DFT results

La8Pt3Te5 (lanthanum platinum telluride) (No. 166); DFT (r2SCAN); volume 32.3 Å³ per atom
HgPtSe (mercury platinum selenide) (No. 216); r²SCAN+rVV10; volume 21.1 Å³ per atom
CsB3Se5 (P21/c); DFT (r2SCAN); volume 23.4 Å³ per atom
zirconium nitride (No. 194); hybrid DFT (HSE06); volume 11.9 Å³ per atom [expt.: ZrN (Fm-3m): volume = 11.99 Å³/atom (diffraction)]
TlPdTe (thallium palladium telluride) (No. 62); DFT (r2SCAN); volume 25.1 Å³ per atom
Li3MgHf12N16 (Immm); DFT (r2SCAN); volume 11.2 Å³ per atom
Sc3Se2Si (No. 15); DFT (r2SCAN); volume 20.5 Å³ per atom
La6O12Po (No. 148); DFT (r2SCAN); volume 16.6 Å³ per atom
SrAl3 (Cmcm); DFT (r2SCAN); volume 24.1 Å³ per atom
cubic zinc telluride; DFT (r2SCAN); volume 28.6 Å³ per atom [expt.: volume = 28.22 Å³/atom (diffraction)]
Pt2Ag4Zn (I4/mmm); DFT (r2SCAN); volume 16.0 Å³ per atom
Ge3MnO8 (No. 71); DFT (r2SCAN); volume 9.3 Å³ per atom
L12 Cu3Zn; DFT (r2SCAN); volume 11.9 Å³ per atom
indium suboxide (No. 205); DFT (r2SCAN); volume 27.3 Å³ per atom
rock-salt lead sulfide; DFT (r2SCAN); volume 26.7 Å³ per atom [expt.: volume = 25.91 Å³/atom (150 K, diffraction)]
HgIn intermetallic (No. 166); r²SCAN+rVV10; volume 24.9 Å³ per atom [expt.: volume = 24.25 Å³/atom (diffraction)]
Cu7Zn2Al (Cmmm); DFT (r2SCAN); volume 12.1 Å³ per atom
Pd4CuH2 (C2/m); DFT (r2SCAN); volume 11.0 Å³ per atom
NaCaTi3NbV2Co6Sb8 (Pm); DFT (r2SCAN); volume 19.1 Å³ per atom
copper aluminum oxide (No. 119); DFT (r2SCAN); volume 12.5 Å³ per atom [expt.: CuAlO2 (R-3m): volume = 10.04 Å³/atom (diffraction)]
Zn3MoO4 (zinc molybdenum oxide) (No. 115); r²SCAN+U; volume 12.5 Å³ per atom
Nb2Mo2C3 (niobium molybdenum carbide) (No. 15); DFT (r2SCAN); volume 12.0 Å³ per atom
C12H14BN (No. 1); r²SCAN+D4; volume 9.3 Å³ per atom
Sc2Be2Se (scandium beryllium selenide) (No. 187); DFT-PBEsol; volume 16.2 Å³ per atom
Zr3Nb2 (R-3m); DFT (r2SCAN); volume 21.0 Å³ per atom
B3BeN2Zr4 (No. 160); DFT (r2SCAN); volume 11.4 Å³ per atom
LiCu2VSe4 (P-42m); DFT (r2SCAN); volume 22.3 Å³ per atom
barium calcium tungstate (No. 148); r²SCAN+U; volume 14.8 Å³ per atom [expt.: Ba2CaWO6 (I4/m): volume = 14.76 Å³/atom (diffraction)]
KPb4V3O12 (potassium lead vanadium oxide) (No. 173); r²SCAN+U; volume 16.5 Å³ per atom
La2FeInO6 (lanthanum iron indium oxide) (No. 12); r²SCAN+U; volume 13.2 Å³ per atom
LaAg4Zn4In4 (I4/mcm); DFT (r2SCAN); volume 20.2 Å³ per atom
Ca3CdO4 (calcium cadmium oxide) (No. 166); DFT (r2SCAN); volume 13.6 Å³ per atom